Simulation summary

* Pt2S2SeTe (P21/m): r2SCAN+D3(BJ) (remark: doubtful: the gap is so narrow that the bands may be crossed or inverted) calculated band gap Eg 0.1 eV
* 2H-tungsten telluride: vdW-DF-C09 atomic volume 25 Å^3/atom
* Gd2MnIr4As3 (P-4m2): HSE06 (remark: doubtful: it includes the strain energy of another functional's geometry) formation energy from the elements -0.8 eV atom⁻¹
* U-Ga compound UGa (P-6m2): PBEsol atomic volume 18 Å^3/atom; vs experimental value: UGa (Cmcm): volume = 21.03 Å³/atom (diffraction)
* Sr2Mg2SiGe (Pmc21): AK13 reciprocal of the direction-averaged inverse hole effective mass 0.455 m₀, median optical excitation energy 2.964 eV
* Ag-Cu compound Ag5Cu (P4/mmm): PBEsol lowest optical-branch frequency at the BZ center (negative for an imaginary mode) 62.40 cm⁻¹
* RbAlBiH (rubidium aluminum bismuth hydride) (P3m1): MACE-MPA-0 (machine-learned potential) (remark: without LO-TO splitting) highest optical phonon frequency at Γ 1461 cm⁻¹
* ordered In0.5Al0.5S (I-42d): evGW0@r2SCAN calculated lowest direct bandgap 3.074 eV
* Ca2LaAsO6 (P21/c): MACE-MPA-0 (machine-learned potential) G_Hill 54.86 GPa, E_Hill 143.9 GPa, Poisson's ratio (Voigt–Reuss–Hill average) 0.312, isotropic aggregate VP 6.437 km s⁻¹, S-wave velocity of the polycrystalline material 3.367 km s⁻¹, Debye temperature derived from elastic moduli 472.3 K
* C3H6N8O6 (P-1): rVV10 (remark: without LO-TO splitting) highest optical phonon frequency at Γ 3484 cm⁻¹
* LaY2Co4Pb2 (C2/m), on the lattice of LaY2Co4Ga2: PBEsol DOS within ~0.2 eV of EF 0.746 states/eV per atom, spin polarization near EF -5.38 %, max. atomic spin moment ms 0.412 Bohr magnetons
* ZrTiPd2 (P4/mmm), -1% biaxial strain in the (001) plane: MS-PBEl atomic volume 17 Å^3/atom